Ca2Zn3 in Immm was studied in GGA-PBEsol, where its frequency of the lowest Γ-point optical mode (negative values denote imaginary frequencies) equals 79.47 cm⁻¹, its electron-phonon coupling strength λ equals 0.373 and its mean free path l_e of conduction electrons at 300 K equals 7.405 nm.
Within LDA, ordered Ta0.75Nb0.25As0.25Sb0.75 in Cm, no. 8 (remark: doubtful: it includes the strain energy of another functional's geometry) is found to have an E_f of -0.19 eV per atom.
Ba2OS3Ti in Immm, no. 71 was studied in MACE-MPA-0 (machine-learned potential), where its atomic volume equals 23.1 Å3/atom.
Ba2FeLaO6 in Fm-3m, no. 225 was studied in LC-ωPBE (remark: not the ground state), where its magnetic moment per atom equals 0.30 μB per atom.
Within TM, AuGaZr6 in Pm-3, no. 200 is found to have an E_f of -0.36 eV per atom.
Within GGA-PBEsol, MgYPd2 in Fm-3m (remark: without LO-TO splitting) is found to have a top zone-centre optical mode of 237 cm⁻¹.
BiBrSe in P6_3mc, no. 186 was studied in RS-DDH+SOC, where its calculated minimum direct band gap equals 1.205 eV. Experiment gives BiBrSe (Pnma) a smallest direct gap of 1.54 eV (film, room-temperature photoluminescence peak).
Mo3Cu2Al in P4/mmm was studied in LDA, where its atomic volume equals 13.5 Å3/atom.
Na2GeMoN4 in I-4 (+1.6% uniaxial strain along [001]) was studied in r2SCAN+D3(BJ)-ATM, where its atomic volume equals 14.0 Å3/atom.
ordered AlP0.4As0.4Sb0.2 in R3m, no. 160 was studied in PET-MAD-S 1.6 (machine-learned potential), where its frequency of the lowest Γ-point optical mode (negative values denote imaginary frequencies) equals 48.41 cm⁻¹.
Ti2HfMo2 in R-3m was studied in HSE (remark: doubtful: it includes the strain energy of another functional's geometry), where its E_f equals -0.07 eV per atom.
Zn2Sc2Zr in I4/mmm was studied in r²SCAN (remark: doubtful), where its electron-phonon coupling strength λ equals 0.483.
Cu2Mo in C2/c, no. 15 was studied in MACE-MPA-0 (machine-learned potential), where its E_f equals 0.29 eV per atom.
Within rVV10, GeS3TeZr in P3m1, no. 156 (remark: without LO-TO splitting) is found to have a top zone-centre optical mode of 331 cm⁻¹.
CdCuZn2 in P4/mmm, no. 123 was studied in GGA-PBEsol, where its elastic constant C33 equals 96.52 GPa, its elastic constant C44 equals 40.07 GPa, its free-carrier plasma energy averaged over all directions equals 8.307 eV, its intraband plasma frequency ω_p (E ∥ ab) equals 8.526 eV, its Drude plasma energy ħω_p along the c axis equals 7.849 eV and its ρ_0λ averaged over transport directions equals 10.71 10⁻¹⁶ Ω m².
ordered FeSi0.75Ge0.25 in Im-3m, no. 229 was studied in r²SCAN, where its E_f equals -0.09 eV per atom.
HfPdPtZn in I-4m2, no. 119 was studied in PET-OMAD-S (machine-learned potential) (remark: without LO-TO splitting), where its top zone-centre optical mode equals 182 cm⁻¹.
Within PET-OMat-S (machine-learned potential), BaCaMg in I4mm, no. 107 (-1% (110) biaxial strain) is found to have an atomic volume of 41.1 Å3/atom.
Within LDA, Ti in P6/mmm (remark: without LO-TO splitting) is found to have a top zone-centre optical mode of 226 cm⁻¹.
L12 CrPt3 ((110) plane strained biaxially by +2.25%, remaining dimensions unchanged) was studied in r2SCAN+SOC, where its calculated E_gap equals 0.00 eV.
GaB2NP2 in P3m1 was studied in r²SCAN (remark: without LO-TO splitting), where its top zone-centre optical mode equals 906 cm⁻¹.
Within GGA-PBEsol, Mg3NiO4 in Pm-3m, no. 221 ([110] axis strained uniaxially by -3%) is found to have a highest phonon frequency at q = 0 for the cell used in the calculation of 569.5 cm⁻¹, a max. atomic spin moment m_s of 1.268 Bohr magnetons, an E_strain of 8.028 meV per atom and a longitudinal stress in uniaxial tension (+) or compression (−) of -9.549 GPa.
AsGaInN in Pmn2_1, no. 31 ((001) plane strained biaxially by -3%, remaining dimensions unchanged) was studied in r²SCAN (remark: without LO-TO splitting), where its top zone-centre optical mode equals 611 cm⁻¹.
CoNiZn2 in P4/mmm was studied in HISS, where its magnetic moment per atom equals 0.38 μB per atom.
Within GGA-PBEsol, GeLa2O9Ti2 in C2/m, no. 12 is found to have an ε_∞ (isotropic average) of 5.114 and a mean long-wavelength refractive index of 2.261.
Within r²SCAN, Mg3Y2Hf in P4/mmm is found to have a frequency of the lowest Γ-point optical mode (negative values denote imaginary frequencies) of 78.03 cm⁻¹.
Within LDA, AtBiS in P2_1/m, no. 11 is found to have a transverse sound velocity v_t of the polycrystalline aggregate of 1.019 km/s and a Debye temperature from elastic constants of 104.5 K.
LuOPZn in R-3m, no. 166 ([1-100] axis strained uniaxially by -1.6%) was studied in r2SCAN0, where its calculated E_gap equals 2.47 eV.
Within GGA-PBEsol, AgFeO4 in I-4, no. 82 (lattice parameters set to RuAgO4 values) is found to have a DOS within ~0.2 eV of E_F of 0.593 states/eV per atom, a spin polarization P close to the Fermi level of 90.60 % and a max. atomic spin moment m_s of 0.720 Bohr magnetons.
Within PBEsol+D3, BrCl4IK2S in I4, no. 79 (remark: doubtful) is found to have an atomic volume of 27.1 Å3/atom.
Within r2SCAN+rVV10, CrB4 in Immm (-0.8% biaxial strain in the (001) plane) is found to have a DOS within ~0.2 eV of E_F of 0.087 states/eV per atom, an E_strain of 2.015 meV per atom and an average in-plane normal stress (+ tensile, − compressive) of -5.598 GPa.
Within r²SCAN, CaZn2 in Fd-3m, no. 227 is found to have a ρ_calc of 4.834 g/cm³, a mean distance to the closest neighbouring atom of 2.906 Å, a unit cell dimension a of 7.772 Å and an average distance from the Zn site to its 6 nearest neighbors of 2.748 Å.